DFT results

| compound | space group | system | theory | remark | result | lab value |
|---|---|---|---|---|---|---|
| CdI2-type HfSe2 | - | under biaxial strain of -1.5% in the (0001) plane | rev-vdW-DF2 | doubtful: the gap is so narrow that the bands may be inverted | mean electron effective mass 0.38 m_e | - |
| NaAlSi | #129 | under biaxial strain of +2.25% in the (001) plane | DFT (PBEsol) | - | density of states within about 0.2 eV of the Fermi level 0.140 states/eV per atom; energy relative to the unstrained cell 5.781 meV/atom; mean in-plane stress, positive in tension 2.166 GPa | - |
| TiSi | Cmmm | -0.8% biaxial strain in the (010) plane | DFT (PBEsol) | without LO-TO splitting | highest zone-center phonon frequency 373 cm-1 | - |
| GeSn3Si2N8 | #5 | +1.5% (001) biaxial strain, out-of-plane dimension fixed | DFT (PBEsol) | - | mean electron effective mass 0.19 m_e | - |
| hexagonal La2O2S | - | uniaxially strained by -2.4% along [0001] | MACE-MPA-0 (machine-learned potential) | - | volume 19.7 Å³/atom | unstrained La2O2S (P-3m1): volume = 19.70 Å³/atom (diffraction) |
| zinc-blende GaSb | F-43m | +2% biaxial strain in the (001) plane | DFT (PBEsol) | - | energy relative to the unstrained cell 5.057 meV/atom; mean in-plane stress, positive in tension 1.518 GPa | - |
| CuSbTe2 | #166 | - | DFT (PBE) | - | formation energy -0.01 eV/atom | - |
| Ag5Cl4Br | #139 | - | GFN1-xTB (tight binding) | - | hole mass (harmonic mean over directions) 0.633 m_e; shear modulus (Hill average) 7.34 GPa; Young's modulus (Hill average) 21.16 GPa; elastic constant C11 71.12 GPa; elastic constant C12 65.15 GPa | - |
| CaMg2AsBi | #156 | - | DFT (PBEsol) | - | formation energy -0.72 eV/atom | - |
| In2AlGaO6 | R3 | -1% biaxial strain in the (0001) plane | HSE06@PBE | - | computed band gap 3.88 eV | - |
| BaPbZr2O6 | #25 | uniaxially strained by -3.6% along [100] | DFT (PBE) | - | lattice constant a 4.061 Å; lattice constant b 8.457 Å; lattice constant c 4.349 Å; density 6.925 g/cm³; mean distance to the nearest neighbour 2.172 Å; shortest distance from O to its first shell of neighbours 1.997 Å | - |
| MoCrO6 | #38 | - | r2SCAN+rVV10 | - | computed smallest direct gap 2.066 eV | - |
| Mg2Zn3Se2Te3 | #160 | - | PET-OMAD-S (machine-learned potential) | - | bulk modulus 46 GPa | - |
| cubic BaZrO3 | #221 | +1.5% (001) biaxial strain, out-of-plane dimension fixed | DFT-LDA | - | mean distance to the nearest neighbour 2.270 Å; shortest distance from Zr to its first shell of neighbours 2.080 Å; longest distance from Zr to its first shell of neighbours 2.112 Å | - |
| Sc4In3AlN8 | #6 | - | DFT (PBEsol) | - | formation energy -1.09 eV/atom | - |
| Zr2Sn3Se10 | #12 | under biaxial strain of +2% in the (100) plane | DFT-LDA | doubtful | density of states within about 0.4 eV of the Fermi level 0.280 states/eV per atom | - |
| GeFe2O4 | Fd-3m | at 12 GPa | r2SCAN meta-GGA | - | net magnetic moment 1.14 μB/atom | - |
| Ni2Ge | #194 | pressure: 3 GPa | DFT (PBEsol) | - | lattice constant a 3.958 Å; lattice constant c 4.983 Å; density 9.337 g/cm³; mean distance to the nearest neighbour 2.354 Å; shortest distance from Ge to its first shell of neighbours 2.285 Å; longest distance from Ge to its first shell of neighbours 2.602 Å | Ni2Ge (NiAs type, P63/mmc) at ambient pressure: a = 3.95, c = 5.04 Å (composition may deviate from nominal) |
| NbP | #194 | initial structure: wurtzite | DFT-LDA | - | volume 18.8 Å³/atom | - |
| BiCl3 | #12 | - | DFT-LDA | - | computed band gap 2.91 eV | - |
| RbVReO6 | Ima2 | - | PBE+U | - | formation energy -2.29 eV/atom | - |
| NbTiN2 | #5 | - | DFT (PBEsol) | - | density 7.069 g/cm³; mean distance to the nearest neighbour 2.115 Å; lattice constant a 5.261 Å; lattice constant b 9.133 Å; lattice constant c 5.256 Å; β of the conventional cell 109.6 ° | - |
| Cd2SSe | #156 | under biaxial strain of +1% in the (0001) plane | PET-OMat-S+D3(BJ) (machine-learned potential) | - | energy relative to the unstrained cell 1.482 meV/atom; mean in-plane stress, positive in tension 0.857 GPa | - |
| Be3HgO4 | I-42m | - | r2SCAN meta-GGA | doubtful | hole mass (harmonic mean over directions) 1.971 m_e | - |